crystal; space group; case; theory; remark; result; experiment
Sn₄NiPd₂; R-3m; +4.5% uniaxial strain along [1-100]; HISS; -; calculated band gap 0.00 eV; -
Al₄NiAgRu₂; P4mm; -; BLYP+SOC; -; density of states within about 0.2 eV of the Fermi level 0.455 states/eV per atom; -
Ag₁₆RuCo; C2/m; -; MACE-MPA-0 (machine-learned potential); without LO-TO splitting; highest zone-center phonon frequency 160 cm-1; -
Li₃Au₄; Immm; -; r2SCAN; -; density of states within about 0.2 eV of the Fermi level 0.229 states/eV per atom; -
Sr3NiO; Pm-3m; -; r2SCAN; -; bulk modulus 45 GPa; -
MnFe2Pt2Pd5; P4/mmm; on the lattice of MnFe2Pt2Ni5; BEEF-vdW; -; calculated band gap 0.00 eV; -
InB₂Al₂P₅; C222₁; -; r2SCAN; -; "density 3.266 g/cm³; mean distance to the nearest neighbour 2.194 Å; lattice constant a 5.090 Å; lattice constant b 27.06 Å; lattice constant c 5.099 Å; mean distance from the B site to its 4 nearest neighbours 2.098 Å"; -
TaTiZr₄N₆; Amm2; +2% biaxial strain in the (100) plane, other dimensions held; PBEsol; -; "density of states within about 0.4 eV of the Fermi level 0.331 states/eV per atom; energy relative to the unstrained cell 17.63 meV/atom; mean in-plane stress, positive in tension 12.45 GPa"; -
Ag₅Cu; Cmmm; +3% biaxial strain in the (001) plane, other dimensions held; PBEsol; -; "energy relative to the unstrained cell 20.31 meV/atom; mean in-plane stress, positive in tension 6.362 GPa"; -
Ta5Mo3N8; Amm2; -; PBEsol; -; elastic Debye temperature 577.0 K; -
PtNiNb; Pma2; -; PBEsol; without LO-TO splitting; highest zone-center phonon frequency 376 cm-1; -
C₄H₄Br₂; P-1; -; HSE06+D3; -; "density 2.304 g/cm³; mean distance to the nearest neighbour 1.241 Å; lattice constant a 4.367 Å; lattice constant b 5.660 Å; lattice constant c 12.45 Å; mean distance from the Br site to its first shell of neighbours 1.874 Å"; -
Pb3HfMn2O9; P-3m1; -; TASK; doubtful; mean electron effective mass 0.79 m_e; -
NbTaLa₂O₈; C2; -; SevenNet-l3i5 (machine-learned potential); -; formation energy -3.18 eV/atom; -
CSe; Pnma; at 0.5 GPa; G0W0+BSE; -; "binding energy of the lowest direct exciton 1.790 eV; energy of the lowest bright exciton 3.713 eV; onset of strong absorption (10 per μm) 4.004 eV; reflectance at 589 nm 8.324 %; refractive index at 589 nm 1.811"; -
Au₃Pd₃Mn₂; Pmmm; -; vdW-DF-cx; doubtful: it includes the strain energy of another functional's geometry; formation energy -0.18 eV/atom; -
tin monoxide (SnO); I4/m; +1.2% biaxial strain in the (100) plane; r2SCAN+rVV10; -; volume 21.5 Å³/atom; unstrained SnO (P4/nmm): volume 17.48 Å³/atom (diffraction)
Ru₂Cu₃Ti₅; P3m1; -; r2SCAN; -; volume 14.9 Å³/atom; -
Zn₃Ni₂Nb₂; C2/m; -2% uniaxial strain along [010]; r2SCAN; -; volume 14.0 Å³/atom; -
U₂RbKO₆; Fm-3m; -; r2SCAN; -; "onset of strong absorption (10 per μm) 3.571 eV; reflectance at 589 nm 14.68 %; refractive index at 589 nm 2.243; extinction coefficient at 589 nm 0.006; refractive index at 193 nm 1.796; extinction coefficient at 193 nm 1.305"; -
MnCa₂S₃; C2/m; at 6 GPa; HSE06; -; largest spin moment on one atom 4.365 μB; -
CsCdSb; P63mc; -; PBEsol; -; calculated band gap 0.00 eV; -
Mg₂PbSe₂Te; Immm; +0.75% uniaxial strain along [001]; r2SCAN; -; mean electron effective mass 0.32 m_e; -
Zr2Sn3Se10; C2/m; -0.8% uniaxial strain along [010]; rev-vdW-DF2; -; "energy relative to the unstrained cell 0.518 meV/atom; uniaxial stress, positive in tension -0.779 GPa"; -